Computed values

Kr in P6<sub>3</sub>/mmc, no. 194
functional: MVS
calculated smallest direct gap: 9.012 eV
expt.: Kr (solid, Fm-3m): band gap 11.7 eV (20 K, optical absorption)

Hf2V3Fe in R-3m
functional: SCAN
density of states within about 0.2 eV of the Fermi level: 0.877 states/eV per atom

HgPb<sub>4</sub>SSe<sub>4</sub> in R3m, no. 160
functional: HSE06
volume: 36 Å³/atom

Mo<sub>4</sub>Te<sub>7</sub>Se in Cm, no. 8, ε<sub>biax</sub> = -1.2% in the (100) plane
functional: r2SCAN+rVV10
remark: doubtful
mean electron mass: 0.51 m_e

Nb<sub>3</sub>CoNi<sub>2</sub>Si<sub>3</sub> in P3m1, no. 156
functional: PBEsol
volume: 15 Å³/atom

Zn4SeSTe2 in Aem2
functional: PET-OMat-S (machine-learned potential)
volume: 25 Å³/atom

Hf<sub>2</sub>Nb<sub>3</sub>CrN<sub>6</sub> in P3m1, no. 156
functional: MACE-MPA-0 (machine-learned potential)
lowest optical phonon at the zone centre (negative if imaginary): 70.87 cm⁻¹

Pb<sub>2</sub>CaB<sub>6</sub>O<sub>12</sub> in R-3, no. 148
functional: HSE06
energy of formation: -2.4 eV/atom

YZnAl in P63/mmc, -3.6% biaxial strain in the (0001) plane
functional: HSE06
calculated band gap: 0.0 eV

TiRhPtCu in Pmmm, no. 47, at p = 1.5 GPa
functional: SG4
density of states within about 0.2 eV of the Fermi level: 0.212 states/eV per atom
mean Fermi velocity: 4.058 10⁵ m/s

SrYFe2O5 in P4/mmm
functional: LAK
net moment: 1.0 μB/atom

epsilon-Fe2N-type W<sub>2</sub>C, uniaxial strain ∥ [0001]: -0.8%
functional: r²SCAN
volume: 12 Å³/atom

MnPSe<sub>4</sub> in C2/m, no. 12
functional: BEEF-vdW
net moment: 0.4 μB/atom

Hf<sub>4</sub>BC<sub>3</sub> in Pm-3m, no. 221
functional: PET-MAD-S 1.6 (machine-learned potential)
bulk modulus: 199 GPa

V<sub>3</sub>FeAl<sub>2</sub>C<sub>2</sub> in P3m1, no. 156, ε<sub>biax</sub> = +2% in the (0001) plane
functional: PBEsol
calculated band gap: 0.0 eV

BaRa<sub>2</sub>Sc<sub>3</sub>Si<sub>3</sub>H<sub>3</sub> in R3, no. 146
functional: rMS-RPBEl
mean electron mass: 1.18 m_e

Ni7Ge in Fm-3m
functional: vdW-DF-C09
remark: doubtful: it includes the strain energy of another functional's geometry
energy of formation: -0.1 eV/atom

Cu3Ga in Fm-3m
functional: r2SCAN+SOC
density of states within about 0.2 eV of the Fermi level: 0.258 states/eV per atom
mean Fermi velocity: 12.18 10⁵ m/s

zavaritskite (BiOF) in P4/nmm, no. 129
functional: PBEsol+U
volume: 15 Å³/atom
expt.: volume 14.57 Å³/atom (diffraction)

ZrScTi2Ni8Al4 in I4/mmm
functional: r²SCAN
calculated band gap: 0.0 eV

GdCdAsO in P4/nmm, no. 129
functional: LC-ωPBE
calculated band gap: 6.0 eV

Pt<sub>7</sub>Ni<sub>5</sub> in Pmm2, no. 25
functional: r²SCAN
remark: doubtful
lowest optical phonon at the zone centre (negative if imaginary): 69.06 cm⁻¹

MoReS<sub>4</sub> in Pmmn, no. 59
functional: r2SCAN+D3(BJ)
bulk modulus: 51 GPa

BaCo<sub>2</sub>Si<sub>2</sub> in I4/mmm, no. 139
functional: PET-OMat-S (machine-learned potential)
remark: without LO-TO splitting
top optical phonon: 385 cm-1